Computed values

| compound | symmetry | system | theory | result | experiment |
|---|---|---|---|---|---|
| Rb4FeSbCl12 | P4/mmm, no. 123 | - | r2SCAN+U+rVV10 | effective mass of holes in the a–b plane 1.6 mₑ | - |
| Pb3Bi2O8 | C2/m, no. 12 | - | DFT (r2SCAN) | energy above hull (E_hull) 100 meV per atom; atomisation energy per atom 3.80 eV/atom; volumetric mass density 8.71 g/cc; E_form (SOC) -0.921 eV/atom | - |
| Pb2ZrTiO6 | P4mm | - | DFT (r2SCAN) | effective mass of holes in the a–b plane 0.49 mₑ; hole effective mass along the c axis 1.2 mₑ | - |
| VNi3Pd2 | Cmmm, no. 65 | - | DFT (r2SCAN) | nearest-neighbour V–Ni distance 2.51 Å; nearest-neighbour Ni–Pd distance 2.53 Å | - |
| K2Pb3(CO3)3F2 | P63/mmc, no. 194 | - | hybrid DFT (HSE06) | calculated minimum direct band gap 5.02 eV; calculated energy gap including spin-orbit interaction 4.28 eV; calculated smallest direct gap including spin–orbit coupling (SOC) 4.41 eV | optical gap 4.32 eV (powder, UV-vis diffuse reflectance) |
| Sc2Hf2Rh3 | R-3m, no. 166 | - | DFT (r2SCAN) | Fermi-level DOS including spin-orbit effects 0.38 per eV per atom; binding energy per atom relative to free atoms (SOC included) 5.99 eV/atom | - |
| ordered Sr0.5Ca0.5Si | Amm2, no. 38 | - | DFT (r2SCAN) | Im ε_inter at ħω = 0.5 eV 11; Im ε_inter at ħω = 0.75 eV 8.1; Im ε_inter at ħω = 1 eV 9.8; Im ε_inter at ħω = 1.25 eV 8.3; Im ε_inter at ħω = 1.5 eV 5.7; Im ε_inter at ħω = 2 eV 7.7 | - |
| SrCa2N2 | P-3m1, no. 164 | - | DFT (r2SCAN) | energy above hull (E_hull) 37 meV per atom; atomisation energy per atom 3.93 eV/atom; volumetric mass density 3.52 g/cc | - |
| RbThTe2Cl | P21/m, no. 11 | - | r2SCAN + SOC | hole-band spin splitting 0.00 meV; k-linear spin-splitting coefficient of the valence band 0.00 eV Å; conduction-electron spin splitting 0.00 meV; conduction-band spin-splitting coefficient α 0.00 eV Å | - |
| Ti4Co2Ga5 | P2/m, no. 10 | - | DFT (r2SCAN) | n(Ga 4p) per atom summed over filled states 2.3; centroid of the occupied Ga 4p PDOS (E_F = 0) -3.32 eV | - |
| YMg4Pd2 | P42/mnm, no. 136 | - | DFT (r2SCAN) | DOS at the Fermi level 0.50 per eV per atom | - |
| V4BC2 | Cmcm | - | DFT (r2SCAN) | Re ε_r at 633 nm wavelength -0.07; imaginary part of the dielectric function at 633 nm 22 | - |
| Y2ZrRhPt2Zn3 | Amm2, no. 38 | - | DFT (r2SCAN) | volume-normalised absorption cross-section of a small spherical particle in water over 400–700 nm 18 μm²/μm³; volume-normalised absorption cross-section of a small spherical particle in water over 700–1350 nm 5.7 μm²/μm³ | - |
| LiSbAt4 | C2/m, no. 12 | Sb-121 Mossbauer data | r2SCAN+rVV10 | Sb isomer shift relative to InSb -7.66 mm/s; Sb quadrupole interaction eQV_zz 4.58 mm/s; Sb-site V_zz -10.4 ×10²¹ V/m²; electric field gradient asymmetry η at the antimony nucleus 0.14 | - |
| K2YHfS4 | P2/m, no. 10 | - | DFT (r2SCAN) | colour parameter L* 44; CIE a* -3; colour coordinate b* -7; CIELAB chroma C* 8 | - |
| CsSe2 | C2/c | - | r2SCAN+rVV10 | Im ε_inter at ħω = 3 eV 2.3; Im ε_inter at ħω = 5 eV 5.1 | - |